First-principles data

[HSE06 hybrid DFT] IrNbO9W (P3, #143), point defect H_i^{×}, pure-element reservoirs, 36-atom supercell (remark: doubtful: it includes the strain energy of another functional's geometry): formation enthalpy = -2.29 eV
[DFT (PBEsol)] AlCrN2Ti4 (P-6m2, #187), (11-20) slab, film thickness 5.9 Å (remark: doubtful): total magnetic moment per atom = 0.08 μB per atom
[DFT (PBEsol)] Hf2N2Ti (C2/m, #12), (001) slab, film thickness 22.5 Å: specific surface energy = 2.48 J/m2
[r2SCAN+D3(BJ)-ATM+SOC] Al3Ca2MgPt4 (P-4m2, #115), point defect Zn_Mg, sublattice concentration 1/4: ΔE_sub = 0.13 eV
[rMS-RPBEl] Ga3La (P63/mmc, #194), point defect Pb_Ga, sublattice concentration 1/18: N(E) within ~0.4 eV of EF = 0.301 states/eV per atom
[SG4] ClHSc (R-3m, #166), point defect Lu_Sc, sublattice concentration 1/8 (remark: doubtful: it includes the strain energy of another functional's geometry): ΔE_sub = 0.10 eV
[DFT (PBEsol)] Hf3Ti2In3 (P63/mcm), Mg substituting for In, 8.33% Mg: N(E) within ~0.4 eV of EF = 1.117 states/eV per atom
[r2SCAN meta-GGA] LaY4Au5, (110) film, about 10 Å thick, with Ag for the outermost Au (remark: doubtful): N(E) within ~0.2 eV of EF = 0.892 states/eV per atom
[HSE06+D3(BJ)] W2Mo3S10 (Cm), sheet, 1 layer: electron affinity χ = 4.05 eV
[HSE06 hybrid DFT] Sr2MgMoO6 (P-1), H substituting for O (site 1 of 3), 1 in 24 (remark: doubtful: the run may have ended in a false, metastable or unconverged electronic or spin state): calculated maximum bandgap in the neighbourhood of the Fermi energy = 3.258 eV, calculated E_LUMO − E_HOMO = 0.000 eV, highest spin moment of any atom = 0.273 Bohr magnetons [experiment: undoped Sr2MgMoO6 (P-1): optical gap = 2.7 eV (at room temperature, from the onset of optical absorption)]
[BEEF-vdW] CHf4N (I41md, #109), (100) slab, film thickness 3.8 Å (remark: doubtful: it includes the strain energy of another functional's geometry): specific surface energy = 2.33 J/m2
[rVV10] Pt2Se10Sn2Ta (P-3m1, #164): N(E) within ~0.4 eV of EF = 0.295 states/eV per atom
[Stillinger-Weber (force field)] HgSTe3Zn3 (Amm2, #38): shear modulus (VRH average) = 21.09 GPa, Hill Young's modulus EH = 56.44 GPa, Voigt-Reuss-Hill Poisson ratio ν_VRH = 0.338, speed of sound (longitudinal, polycrystalline) = 3.741 km s⁻¹, transverse elastic wave velocity in the polycrystal = 1.852 km s⁻¹, elastic Debye temperature θD = 205.3 K
[r2SCAN+SOC] La6GeP2Te3 (P-1), neutral Te vacancy (site 1 of 2), 36-atom cell, from the pure elements (remark: doubtful: it includes the strain energy of another functional's geometry): formation enthalpy = 4.39 eV
[SevenNet-l3i5 (machine-learned potential)] Ag12Au3Cu (P4/mmm, #123), point defect Hg_Au (site 1 of 2), sublattice concentration 1/6: ΔE_sub = 0.25 eV
[HSE12s] CoMnO6Y2 (P21/c, #14), (010) slab, film thickness 8.3 Å: total magnetic moment per atom = 0.60 μB per atom